We ran r²SCAN+SOC on the (001) face of A15 Mo (3.1 Å film) and found that its near-Fermi-level density of states (DOS, window half-width ≈ 0.2 eV) is 0.915 states/eV per atom.

When a tungsten atom occupying a niobium lattice site in NbCsCl6 [R-3m, No. 166] (1 in 4) is calculated with r2SCAN, the total magnetization of the cell is 1 μB and the maximum local spin moment is 0.680 μB.

We ran AK13 on Pb4TeSO10 [Cm, No. 8] and found that its reciprocal of the direction-averaged inverse hole effective mass is 2.062 m0.

We ran r2SCAN on the (100) face of Ga5P3As2 [C2, No. 5] (17.5 Å film) and found that its γ_surf is 1.27 J/m2.

We ran MS-PBEl on the (11-20) face of Rb3OI [P6_3/mmc, No. 194] (15.4 Å film) and found that its electron affinity χ is 0.85 eV.

We ran HSE06 on InHf4Te8 [R-3m, No. 166] and found that its near-Fermi-level density of states (DOS, window half-width ≈ 0.4 eV) is 0.279 states/eV per atom.

When a thin film exposing the (10-10) face of CrAg2O2 (about 10 Å thick, with Au for the outermost Ag) is calculated with PBEsol, the magnetic moment per atom is 0.52 Bohr magnetons per atom.

We ran HSE06 on BaCu2O2 [I41/amd] and found that its calculated widest DOS gap near the Fermi level EF is 2.619 eV and its calculated E_LUMO − E_HOMO is 2.619 eV.

We ran r2SCAN on a neutral native tungsten interstitial in WHfC [P31m, No. 157] (27-atom cell, from the pure elements) and found that its formation energy E_f is 6.99 eV.

When Ge8SnSi [Cm, No. 8] is calculated with r2SCAN, the density is 5.117 g/cc, the average nearest-neighbor distance is 2.459 Å, the cell parameter a is 13.46 Å, the unit cell dimension b is 4.054 Å, the c is 9.937 Å and the angle between the a and c axes of the conventional cell is 119.5 °.

When Ba2ThS6 [P42/nmc] is calculated with PET-OMat-S (machine-learned potential), the average volume per atom is 27.7 Å³ per atom. As measured, it has a volume of 26.68 Å³/atom (100 K, diffraction).

We ran LDA on GaAuSc [Pnma, No. 62] (remark: doubtful: it includes the strain energy of another functional's geometry) and found that its formation energy from the elements is -0.78 eV per atom.

When a boron atom occupying a carbon lattice site (next to 6 Ti) in Al2TaTi3C2 [P3m1, No. 156] (25% B) is calculated with HSE06, the near-Fermi-level density of states (DOS, window half-width ≈ 0.4 eV) is 0.325 states/eV per atom.

When a carbon atom occupying a nitrogen lattice site in Nb2ZrN3 [R32, No. 155] (16.7% C) is calculated with PBEsol, the near-Fermi-level density of states (DOS, window half-width ≈ 0.4 eV) is 0.368 states/eV per atom.

We ran r2SCAN on Ga3CuPd4Ce2 [P-4m2, No. 115] (remark: doubtful: the cells may be in different spin or electronic states, so their differences needn't come from the stated change) and found that its near-Fermi-level density of states (DOS, window half-width ≈ 0.4 eV) is 1.010 states/eV per atom, its near-EF spin polarization is 47.10 % and its maximum local spin moment is 0.885 μB.

We ran PET-OMat-S (machine-learned potential) on Au4Pd2Sr [I4/mmm, No. 139] and found that its K0 is 102 GPa.